PBE run on Ag₂CO₃ (disilver carbonate) in P2₁/m, no. 11, (001) slab, 4.9 Å slab finished: E_vac − E_CBM = 4.32 eV
PBE run on delta-Ni₂Al₃(0001), 14.7 Å slab finished: surface energy = 1.70 J/m2
r2SCAN+D3(BJ) run on ordered GaSe₀.₂₅S₀.₇₅ in Cm, no. 8, freestanding sheet, 2 monolayers finished: average distance from each atom to its closest neighbor = 2.347 angstrom, vertical height h between the lowest and highest atoms = 12.59 angstrom, average interlayer distance d = 7.871 angstrom
PBEsol run on ScCoSi in Pnma, (010) surface, 7.9 Å film finished: average distance from each atom to its closest neighbor = 2.370 angstrom, slab thickness d between the centres of the outermost atoms = 6.110 angstrom, min. internuclear distance = 2.236 angstrom
HSE06@PBE run on o-hafnium(IV) oxide in Pca2₁, no. 29, N on the O site (3-fold site), 12.5% N-doped finished: calculated largest eigenvalue gap in the neighborhood of the Fermi level = 2.588 eV, calculated ε(lowest unoccupied) − ε(highest occupied) = 2.197 eV, total spin magnetic moment of the cell = 1 μ_B, maximum local spin moment = 0.268 μ_B [lab value: undoped HfO2 (phase not stated): band gap 6.07 eV]
LDA run on SnSi₂Ge₃(010) in Imm2, no. 44, film thickness: 6.1 Å, termination: H finished: VBM depth below vacuum = 4.14 eV
PBE run on ordered Ga₀.₅Al₀.₅N in P3m1, no. 156, neutral Ga vacancy (site 1 of 2), 32 atoms/cell (remark: doubtful: the moment doesn't fit the electron count, so bands are partly filled on this k-mesh) finished: calculated largest eigenvalue gap in the neighborhood of the Fermi level = 1.505 eV, calculated ε(lowest unoccupied) − ε(highest occupied) = 0.000 eV
PBE+D3(BJ) run on ordered AlSe₀.₇₅S₀.₂₅ in P3m1, no. 156, Pb on the Al site (site 2 of 4), 1-in-16 doping, with +3% equibiaxial strain parallel to (0001) finished: a-axis length = 3.794 angstrom, length of lattice vector c = 15.92 angstrom, average of the 4 shortest interatomic distances from the doping site = 2.760 angstrom, relative variation of the volume per atom = 0.391 %
LDA run on SnSi₄Ge₂C₃ in Imm2, no. 44 (remark: doubtful: it includes the strain energy of another functional's geometry) finished: energy of mixing ΔE_mix (reference states: SnSi₄Ge₅ and SnSi₄C₅, both in space group Imm2) = 315.7 meV atom⁻¹
PBEsol run on ordered CdSe₀.₂Te₀.₈(11-20) in R3m, no. 160, 9.2 Å slab finished: calculated direct gap Eg,dir = 1.271 eV [lab value: bulk CdSe0.2Te0.8 (alloy, F-43m): band gap 1.43 eV (photoluminescence)]
PBE run on GeBiInTe₄, Sn on the Bi site in a sheet, in-plane εxx = εyy = +1%, 1/4 substitution finished: a-axis length = 4.377 angstrom, vertical height h between the lowest and highest atoms = 10.65 angstrom, average of the 6 shortest interatomic distances from the doping site = 3.132 angstrom, relative variation of the area per atom = 0.000 %
HSE06 run on hexagonal-diamond germanium finished: calculated direct gap Eg,dir = 0.433 eV
PET-OMat-S (machine-learned potential) run on ordered Sc₀.₅In₀.₅N in R-3m, no. 166, neutral N vacancy, biaxially strained by +1.6% in the (0001) plane ({111} in cubic notation), cell of 28 atoms, elemental reference states finished: defect formation enthalpy ΔHf = 2.26 eV
PBEsol run on ε-HfH2 in I4/mmm, (100) surface, 3.5 Å film finished: surface energy = 1.87 J/m2
PBEsol run on pyrite-type rhodium ditelluride(001), 12.9 Å slab finished: near-Fermi-level density of states (DOS, window half-width ≈ 0.2 eV) = 0.487 states/eV per atom
r2SCAN+rVV10 run on SnSe₂ (stannic selenide), freestanding sheet finished: E_vac − E_CBM = 5.23 eV